r2SCAN+D3(BJ) run on Cl2 Hf1 O6 P2 in P-3m1, trigonal finished: volume = 16 Å³/atom
PET-MAD-S 1.6 (machine-learned potential) run on Ge1 Pd4 Si2 Sn1 Zr4 in Pm, monoclinic finished: volume = 20 Å³/atom
WC run on CsBr2 (cesium bromide) in I4/mmm, tetragonal finished: volume = 42 Å³/atom
r2SCAN meta-GGA run on ScTiNi6 intermetallic in P4/mmm, tetragonal finished: volume = 12 Å³/atom
SevenNet-l3i5 (machine-learned potential) run on Ti6AlGaC in F-43m finished: volume = 16 Å³/atom
N12 run on Ge1 Li2 S3 in Imm2, orthorhombic finished: volume = 20 Å³/atom
r2SCAN meta-GGA run on SrMgPd2 intermetallic in R-3m, rhombohedral finished: volume = 23 Å³/atom
r2SCAN meta-GGA run on A-type Y2O3 finished: volume = 14 Å³/atom; vs observed: Y2O3 (Ia-3): volume = 14.87 Å³/atom (diffraction)
GGA-PBEsol run on Ti2Ag3AuGa2 intermetallic in P4mm, tetragonal finished: volume = 16 Å³/atom
GGA-PBEsol run on As1 N1 O1 Th2 in P2/m, monoclinic finished: volume = 19 Å³/atom
r2SCAN meta-GGA run on cubic perovskite KUO3 finished: volume = 16 Å³/atom
GGA-PBEsol run on SnGe4Se4Te in R3m finished: volume = 24 Å³/atom
PET-OMat-S+D3(BJ) (machine-learned potential) run on Br2 I2 Zr1 in C2/c, monoclinic finished: volume = 36 Å³/atom
GGA-PBEsol run on As1 Ba2 Bi1 Hg1 in Cmc21, orthorhombic finished: volume = 34 Å³/atom
GGA-PBEsol run on As1 Ni3 S1 in Pmc21, orthorhombic finished: volume = 13 Å³/atom
GGA-PBEsol run on Fe2NiP (iron nickel phosphide) in I-4, tetragonal finished: volume = 11 Å³/atom
PET-OMat-S (machine-learned potential) run on BaMg2AsBi in Cm finished: volume = 31 Å³/atom
GGA-PBEsol run on MgCd4Se5 (magnesium cadmium selenide) in I-4, tetragonal finished: volume = 28 Å³/atom
GGA-PBEsol run on Rh2CoSb in I4/mmm finished: volume = 14 Å³/atom
HSE06 hybrid DFT run on Rb2MnHgCl6 (rubidium manganese mercury chloride) in Fm-3m, cubic (remark: not the ground state) finished: volume = 28 Å³/atom
GGA-PBEsol run on Ag1 As1 In2 Se2 in I-4m2, tetragonal finished: volume = 28 Å³/atom
r2SCAN+SOC run on Ti2TaNbN4 (titanium tantalum niobium nitride) in I4/mmm, tetragonal finished: volume = 10 Å³/atom
MACE-MPA-0 (machine-learned potential) run on HfCrAl4 intermetallic in Pmma, orthorhombic finished: volume = 16 Å³/atom
r2SCAN meta-GGA run on ZnGa4Al5 in P2/m finished: volume = 16 Å³/atom